r2SCAN meta-GGA run on CuGdScO4 (#63) finished: calculated band gap = 0.00 eV
DFT (PBE) run on WAs (#186) finished: calculated band gap = 0.00 eV
DFT (PBE) run on ZnTe finished: calculated band gap = 1.07 eV [measured: band gap = 2.2 eV (approximate)]
HSE06 hybrid DFT run on Al5ScN6 (#146) finished: calculated band gap = 5.25 eV
HSE06@PBE run on ZrPbO3 (#99) finished: calculated band gap = 3.15 eV
HSE06@PBE run on ordered Ga0.2Al0.8P (#44), at 1.5 GPa finished: calculated band gap = 2.25 eV
DFT (PBEsol) run on ReSr3H7 (#194) finished: calculated band gap = 0.80 eV
DFT (PBEsol) run on CrGe2S3 (#71), +2.4% uniaxial strain along [001], other dimensions held finished: calculated band gap = 0.00 eV
DFT (PBEsol) run on ordered Ge0.2Si0.8C (#160), at 10 GPa finished: calculated band gap = 0.00 eV
PBEsol0 run on Ti2ZrBa3O9 (#123) finished: calculated band gap = 3.95 eV
GLLB-SC run on Hg2As3I (C2/c) finished: calculated band gap = 1.16 eV
WC run on Ag2Cu3InSn2 (Pm), +4.5% shear strain between [001] and [010] finished: calculated band gap = 0.00 eV
HSE06 hybrid DFT run on Zn7S6Se (#44) finished: calculated band gap = 3.01 eV
HSE06@PBE run on ordered Cd0.25Hg0.25Zn0.5S (#8), -1% biaxial strain in the (100) plane finished: calculated band gap = 1.87 eV
MS2 run on CsCl-type LiAu finished: calculated band gap = 0.00 eV
HSE06@PBE run on In2AlN3 (P-3m1), at 8 GPa finished: calculated band gap = 2.46 eV
HSE06 hybrid DFT run on ScLaO3 (#156), at 2 GPa finished: calculated band gap = 5.20 eV [measured: ScLaO3 (Pnma) at ambient pressure: band gap = 6.0 eV (onset of optical conductivity)]
vdW-DF run on AuH (P63mc) (remark: doubtful) finished: calculated band gap = 0.00 eV
DFT-LDA run on Al3As2Sb (#156) finished: calculated band gap = 0.55 eV
HSE06@PBE run on β-InSe (#194) finished: calculated band gap = 0.98 eV [measured: band gap = 1.27 eV (300 K, optical absorption)]
vdW-DF-cx run on α-PbO2-type SnO2, -2.25% uniaxial strain along [100] finished: calculated band gap = 1.24 eV [measured: SnO2 (Pbcn): band gap = 3.74 eV (film, optical transmission)]
DFT-LDA run on β-NaS (P63/mmc) finished: calculated band gap = 1.06 eV
AM05 run on FePtNi2 (P-6m2), +1.2% uniaxial strain along [1-100] finished: calculated band gap = 0.00 eV
DFT (PBE) run on ScLaCdO4 (#107) finished: calculated band gap = 0.84 eV